DFT results

AlB2-type B2Mg, at 9 GPa by PET-OMAD-S (machine-learned potential) → V/N 8.9 Å³ per atom [expt.: B2Mg (P6/mmm) at ambient pressure: volume 9.68 Å³/atom (diffraction)]
Co2IrSi6 (space group Immm, No. 71) by GGA-PBEsol → V/N 13.4 Å³ per atom
B2 MnNi by PBE+SOC → magnetic moment 2.16 μ_B/atom
Li4C2PN3 (space group Amm2), +2.4% uniaxial strain along [001], other dimensions held by HSE06@PBE → theoretical minimum direct energy gap 3.099 eV
FeGaIn2Te6 (space group P-6m2, No. 187) by GGA-PBEsol → V/N 29.6 Å³ per atom
Al3Y (space group Fm-3m, No. 225) by rev-vdW-DF2 (remark: without LO-TO splitting) → maximum zone-center phonon frequency (no LO-TO splitting) 240 cm^-1
InN3Sc2 (space group P-3m1, No. 164), biaxially strained by -2% in the (10-10) plane by r²SCAN (remark: doubtful) → electron effective mass 0.55 m0
Ge2NiPt (space group Pmc21, No. 26) by GGA-PBEsol → maximum distance from Ge to its first-shell neighbors 2.908 angstrom
GaB5P6 (space group P31m) by GGA-PBEsol → hole eff. mass (directional harmonic avg.) 0.339 m0
hexagonal GaP by HSE06@PBE → theoretical E_gap 2.03 eV [expt.: GaP (P63mc): band gap 2.19 eV (nanostructure, film, 10 K, photoluminescence excitation)]
As2Ga3P (space group I-4m2, No. 119) by HSE → theoretical minimum direct energy gap 2.052 eV
ordered AlP0.5Sb0.5 (space group P-4m2, No. 115) by PET-OMAD-S (machine-learned potential) → V/N 24.4 Å³ per atom
BN (space group P-6m2, No. 187) by rev-vdW-DF2 → theoretical minimum direct energy gap 4.409 eV [expt.: BN (hexagonal layered, P63/mmc): smallest direct gap 6.36 eV (film, 300 K, photocurrent excitation spectroscopy)]
MoRu (space group P4/mmm, No. 123) by MACE-MPA-0 (machine-learned potential) (remark: without LO-TO splitting) → maximum zone-center phonon frequency (no LO-TO splitting) 113 cm^-1
ordered MgGe0.5Si0.5O3 (space group Cc, No. 9) by GGA-PBEsol → minimum distance from Mg to its nearest neighbors 2.001 angstrom, maximum distance from Mg to its first-shell neighbors 2.392 angstrom
ordered Sn0.5Si0.5C (space group P3m1, No. 156) by LDA → hole eff. mass (directional harmonic avg.) 0.577 m0, Voigt–Reuss–Hill shear modulus 135.3 GPa, aggregate Young's modulus Y (VRH) 324.4 GPa, elastic modulus C11 378.0 GPa, elastic modulus C12 95.33 GPa